Simulation summary

compound, space group, method, remark, result, expt.
Sc4SbTe3, P63/mmc, "r2SCAN+rVV10, with independent particles", -, extinction coefficient κ of the film at a wavelength of 365 nm 1.49; film RI at 365 nm 2.81, -
Sb3TeSe2, P-3m1, r2SCAN+rVV10, -, calculated band gap Eg 0.00 eV, -
La3BiO7, Cmcm, r2SCAN's bands fitted to HSE06's (with spin-orbit coupling), -, HSE06+SOC band gap of the bands used 2.76 eV, -
BiScO4, "P2/c, monoclinic", "derived from AMSET without the carriers' screening of phonons (r2SCAN's bands fitted to HSE06's, with spin-orbit coupling), and from the phonons' Boltzmann equation (r2SCAN+rVV10)", -, maximum n-type thermoelectric figure of merit at 900 K (κL scaled from 300 K) 0.080, -
CuAlSeS, "I212121, orthorhombic", DFT-HSE06, -, calculated band gap Eg 2.66 eV, -
Y3ScO6, "Ia-3, cubic", DFT-HSE06, -, lattice thermal conductivity along the most conductive direction at room temperature from the Boltzmann transport equation with HSE06 8.34 W/(m K), -
Sc2GeTe4, "P2/m, monoclinic", "r2SCAN+rVV10 with the gap of HSE06, with independent particles", -, extinction coefficient κ of the film at a wavelength of 633 nm 0.75; film RI at 633 nm 5.00, -
spinel Ni2GeO4, -, Slack's formula on r2SCAN+U's elastic constants, -, "κL (Slack, 300 K) 9.0 W/(m K)", -
CsMgScS3, "Cmcm, orthorhombic", DFT-r2SCAN, -, mass per unit volume 3.12 g/cc; signed distance to the hull of all other phases (positive above) 34 meV/atom; cohesive energy 4.40 eV per atom, -
MgHg2S3, "Imm2, orthorhombic", r2SCAN+rVV10, -, "BTE-calculated LTC along the a axis at room temperature using r2SCAN 1.61 W/(m K); κL along b at room temperature (r2SCAN, phonon BTE) 0.48 W/(m K); lattice thermal conductivity κL in the c direction at room temperature from the phonon BTE with the r2SCAN functional 0.66 W/(m K); Λ50 at room temperature (phonon BTE, r2SCAN) 7.0 nm; isotope-pure κph at room temperature, averaged over directions (BTE, r2SCAN) 0.92 W/(m K); four-phonon scattering fraction for heat-carrying modes at room temperature from the Boltzmann transport equation with r2SCAN 33.6 %", -
Na4GaAl2Si3O12I, "Cc, monoclinic", DFT-r2SCAN, -, mass per unit volume 2.79 g/cc; signed distance to the hull of all other phases (positive above) 0 meV/atom; cohesive energy 5.50 eV per atom, -
TiGe, "Pnma, orthorhombic", DFT-r2SCAN, -, calculated band gap Eg 0.00 eV, -
Ba3Al2P4, "Pnma, orthorhombic", DFT-r2SCAN, -, heat of formation -1.19 eV per atom, -
Cu2ZnGeTeSe3, "Cm, monoclinic", DFT-r2SCAN, -, heat of formation -0.37 eV per atom, -
RuBe2, "P63/mmc, hexagonal", DFT-r2SCAN, -, cell volume per atom 9.5 Å³/atom, -
HgAu2SiTeSe3, "Cm, monoclinic", DFT-r2SCAN, -, electron-phonon coupling strength calculated with r2SCAN at a hole concentration of 0.1 per atom 0.41; r2SCAN ωln for hole doping of 0.1 per atom 5.3 meV; anisotropic Tc at a doping of 0.1 holes per atom (r2SCAN) 0.3 K; superconducting Tc at 0.1 holes/atom (r2SCAN) 0.2 K, -
MgSc2S3, "P-3m1, trigonal", isotropic Eliashberg theory in r2SCAN, -, r2SCAN superconducting transition temperature from isotropic Eliashberg theory 2.5 K, -
La3AlO6, "Cmc21, orthorhombic", "r2SCAN+rVV10, for one domain at 0 K", -, unsigned longitudinal piezoelectric modulus d in the c direction 0.6 pC/N, -
BaPd2SnAs, P4/nmm, DFT-r2SCAN, -, mass per unit volume 8.02 g/cc; signed distance to the hull of all other phases (positive above) 43 meV/atom; cohesive energy 4.06 eV per atom; DOS(EF) 0.51 per eV per atom, -
Sr3(BO3)2, "R-3c, rhombohedral", DFT-r2SCAN, -, electronic dielectric constant 2.94; frequency of the softest optical mode at the Brillouin-zone center 48 cm⁻¹; highest Γ-point phonon frequency including LO–TO splitting 1329 cm⁻¹; mean polar phonon frequency 158 cm⁻¹; lowest principal value of static εr 8.33, -
Hf3CN2, Immm, DFT-r2SCAN, -, mass per unit volume 13.40 g/cc; signed distance to the hull of all other phases (positive above) 1 meV/atom; cohesive energy 7.79 eV per atom; DOS(EF) 0.25 per eV per atom, -
TaGe2, "P6222, hexagonal", DFT-r2SCAN, -, mass per unit volume 11.27 g/cc; signed distance to the hull of all other phases (positive above) 26 meV/atom; cohesive energy 5.41 eV per atom; DOS(EF) 0.39 per eV per atom, "density 11.392 g/cm³ (CrSi2 type, X-ray density)"
ordered InSb0.5P0.5, "I-42d, tetragonal", HSE06+D3, -, calculated minimum direct band gap 0.99 eV; mass per unit volume 5.53 g/cc; signed distance to the hull of all other phases (positive above) 22 meV/atom, -
Sc6FeAl2, "Fm-3m, cubic", DFT-r2SCAN, -, calculated band gap Eg 0.00 eV, -
HfTa2P, "Cmcm, orthorhombic", DFT-r2SCAN, -, magnetization M 0.00 μB per atom, -
BiInSe3, "P21/m, monoclinic", DFT-HSE06, -, calculated minimum direct band gap 1.62 eV, -
Sr3GaN3, "P63/m, hexagonal", DFT-r2SCAN, -, cell volume per atom 19.2 Å³/atom, "volume 19.25 Å³/atom (235 K, diffraction)"
LiCrTiO4, Imma, "r2SCAN+U with the gap of HSE06, with independent particles", -, extinction coefficient κ of the film at a wavelength of 248 nm 0.18; film RI at 248 nm 2.49, -
NaMn3(CO3)4, "C2, monoclinic", r2SCAN+U, -, cell volume per atom 10.7 Å³/atom, -
ordered Cd0.5Zn0.5Te, "I-42d, tetragonal", "AMSET without the carriers' screening of phonons (r2SCAN's bands fitted to HSE06's, with spin-orbit coupling)", -, relative contribution of polar optical phonons to hole scattering in the pure crystal at 900 K 93 %; AMSET p-type PF_best/PF_worst at 900 K and the optimal doping for the best axis 1.0; doping-optimised p-type AMSET power factor along the most favourable axis at 900 K 15.8 μW/(cm K²); p-type conductivity at p = 10¹⁹ cm⁻³ and 900 K (AMSET) 26 S/cm; AMSET carrier mobility at a p-type doping level of 10¹⁹ cm⁻³ and T = 900 K 16 cm²/(V s), -
MnGaAl3, "Imma, orthorhombic", r2SCAN+DMFT at 600 K with a fixed double counting, with mostly assumed scattering, κe(600 K) from paramagnetic DMFT 11.3 W/(m K), -
ZnAl3 (111) surface, "Pm-3m, cubic", DFT-r2SCAN, -, surface energy per unit area 0.83 J/m^2, -